{"formula": "MgCr₅S₈", "sg": "I-4m2, no. 119", "xc": "r²SCAN", "formation energy [eV per atom]": -1.11}
{"formula": "Ba₂PtO₃", "sg": "Immm, no. 71", "xc": "r²SCAN", "formation energy [eV per atom]": -2.18}
{"formula": "Sc4Ti3O12", "sg": "P1", "xc": "r²SCAN", "formation energy [eV per atom]": -3.59}
{"formula": "Hf2N2Se", "sg": "P63/mmc", "xc": "r²SCAN", "formation energy [eV per atom]": -1.90}
{"formula": "Rb₂Co₃S₄", "sg": "Ibam, no. 72", "xc": "r²SCAN", "formation energy [eV per atom]": -0.84}
{"formula": "Mn2SiSe4", "sg": "Pnma", "xc": "r²SCAN", "formation energy [eV per atom]": -0.76}
{"formula": "orthorhombic KNbO₃", "experimental value": "formation enthalpy -1336 kJ/mol (orthorhombic perovskite, powder, 298 K, oxide melt solution calorimetry with thermochemical cycle)", "xc": "r²SCAN", "formation energy [eV per atom]": -2.78}
{"formula": "CaAgInF₆", "sg": "P4₂nm, no. 102", "xc": "r²SCAN", "formation energy [eV per atom]": -2.89}